DFT results

[r²SCAN] Zr3Ti3CuSe2 (P-62m): density = 6.724 g/cm³, mean distance to the nearest neighbour = 2.655 Å, lattice constant a = 7.039 Å, lattice constant c = 3.677 Å, mean distance from the Cu site to its 6 nearest neighbours = 2.504 Å
[HSE06] YSc4InN6 (Pm): density = 5.372 g/cm³, mean distance to the nearest neighbour = 2.244 Å, lattice constant a = 5.628 Å, lattice constant b = 3.245 Å, lattice constant c = 7.914 Å, β of the conventional cell = 90.11 °
[GGA-PBEsol] MgCd3SeTe3 (Amm2): density = 5.283 g/cm³, mean distance to the nearest neighbour = 2.711 Å, lattice constant a = 4.515 Å, lattice constant b = 9.014 Å, lattice constant c = 12.72 Å, mean distance from the Cd site to its 4 nearest neighbours = 2.763 Å
[r²SCAN] Hg2SnGeP4 (I-4): density = 6.224 g/cm³, mean distance to the nearest neighbour = 2.421 Å, lattice constant a = 5.819 Å, lattice constant c = 11.29 Å, mean distance from the Ge site to its 4 nearest neighbours = 2.345 Å
[r²SCAN] InAlTe2 (C2/m): density = 4.252 g/cm³, mean distance to the nearest neighbour = 2.765 Å, lattice constant a = 11.87 Å, lattice constant b = 6.556 Å, lattice constant c = 7.975 Å, β of the conventional cell = 92.34 °
[r²SCAN] Na2LiIrBr6 (P-3m1): density = 4.027 g/cm³, mean distance to the nearest neighbour = 2.620 Å, lattice constant a = 7.277 Å, lattice constant c = 6.515 Å, mean distance from the Na site to its 18 nearest neighbours = 4.007 Å
[r²SCAN] TiNiCuIn (F-43m): density = 8.231 g/cm³, mean distance to the nearest neighbour = 2.653 Å, lattice constant a = 6.126 Å, mean distance from the Ti site to its 8 nearest neighbours = 2.653 Å
[GGA-PBEsol] TaNb3TiN5 (P3m1): density = 9.193 g/cm³, mean distance to the nearest neighbour = 2.193 Å, lattice constant a = 2.922 Å, lattice constant c = 14.11 Å, mean distance from the Ti site to its 6 nearest neighbours = 2.172 Å
[r²SCAN] Ba3Al2 (P-3m1): density = 3.635 g/cm³, mean distance to the nearest neighbour = 3.483 Å, lattice constant a = 5.801 Å, lattice constant c = 7.303 Å, mean distance from the Al site to its 11 nearest neighbours = 3.680 Å
[r²SCAN] Ba2Zn4Al2SiGe (Amm2): density = 5.279 g/cm³, mean distance to the nearest neighbour = 2.762 Å, lattice constant a = 6.349 Å, lattice constant b = 6.344 Å, lattice constant c = 10.79 Å, mean distance from Ge to its 5 nearest neighbours = 2.689 Å
[GGA-PBEsol] YbCo2 (I41/amd): density = 11.24 g/cm³
[HSE06] Mg2Bi3As (C2): density = 6.768 g/cm³, mean distance to the nearest neighbour = 2.734 Å, lattice constant a = 9.565 Å, lattice constant b = 9.006 Å, lattice constant c = 4.981 Å, β of the conventional cell = 120.9 °
[r²SCAN] calcium disilicide (CaSi2) (P4_332): density = 2.490 g/cm³, mean distance to the nearest neighbour = 2.605 Å, lattice constant a = 6.356 Å, mean distance from the Ca site to its 8 nearest neighbours = 3.178 Å [measured: CaSi2 (R-3m): density = 2.5 g/cm³ (298 K)]
[r²SCAN] CuInBi (P6_3mc): density = 8.986 g/cm³, mean distance to the nearest neighbour = 2.748 Å, lattice constant a = 4.429 Å, lattice constant c = 8.429 Å, mean distance from the Cu site to its 7 nearest neighbours = 2.801 Å
[r²SCAN] Zn2CdTeO6 (R3): density = 6.688 g/cm³, mean distance to the nearest neighbour = 1.977 Å, lattice constant a = 5.311 Å, lattice constant c = 14.23 Å, mean distance from the Zn site to its 6 nearest neighbours = 2.160 Å
[r²SCAN] cadmium metaborate (CdB2O4) (Cccm): density = 5.009 g/cm³, mean distance to the nearest neighbour = 1.605 Å, lattice constant a = 4.035 Å, lattice constant b = 8.060 Å, lattice constant c = 8.074 Å, mean distance from the Cd site to its 8 nearest neighbours = 2.433 Å
[r²SCAN] BaZrN2 (P4/nmm): density = 5.830 g/cm³, mean distance to the nearest neighbour = 2.237 Å, lattice constant a = 4.170 Å, lattice constant c = 8.404 Å, mean distance from the Zr site to its 5 nearest neighbours = 2.168 Å [measured: a = 4.161, c = 8.392 Å (powder, diffraction)]
[r²SCAN] BaSrLa2F10 (C2): density = 5.204 g/cm³, mean distance to the nearest neighbour = 2.443 Å, lattice constant a = 4.453 Å, lattice constant b = 16.51 Å, lattice constant c = 6.022 Å, β of the conventional cell = 92.69 °
[r²SCAN] Cd2Hg2SSeTe2 (Amm2): density = 6.592 g/cm³, mean distance to the nearest neighbour = 2.670 Å, lattice constant a = 4.474 Å, lattice constant b = 8.942 Å, lattice constant c = 12.50 Å, mean distance from Hg to its 4 nearest neighbours = 2.739 Å
[GGA-PBEsol] V4Mo2N3 (C2): density = 7.477 g/cm³, mean distance to the nearest neighbour = 1.985 Å, lattice constant a = 4.948 Å, lattice constant b = 8.555 Å, lattice constant c = 4.594 Å, β of the conventional cell = 91.22 °
[r²SCAN] TaNi6Cd (P4/mmm): density = 10.98 g/cm³, mean distance to the nearest neighbour = 2.549 Å, lattice constant a = 3.660 Å, lattice constant c = 7.289 Å, mean distance from the Cd site to its 12 nearest neighbours = 2.616 Å
[r²SCAN] Sr3GeO (Imma): density = 4.539 g/cm³, mean distance to the nearest neighbour = 2.673 Å, lattice constant a = 7.119 Å, lattice constant b = 10.10 Å, lattice constant c = 7.157 Å, mean distance from the Sr site to its 2 nearest neighbours = 2.551 Å
[r²SCAN] ruthenium monoboride (RuB) (Immm): density = 9.061 g/cm³, mean distance to the nearest neighbour = 1.967 Å, lattice constant a = 2.915 Å, lattice constant b = 4.935 Å, lattice constant c = 5.702 Å, shortest distance from Ru to another atom = 2.126 Å
[r²SCAN] LaNi4Si (Cmmm): density = 7.866 g/cm³, mean distance to the nearest neighbour = 2.463 Å, lattice constant a = 5.214 Å, lattice constant b = 8.228 Å, lattice constant c = 3.954 Å, mean distance from the Si site to its 8 nearest neighbours = 2.399 Å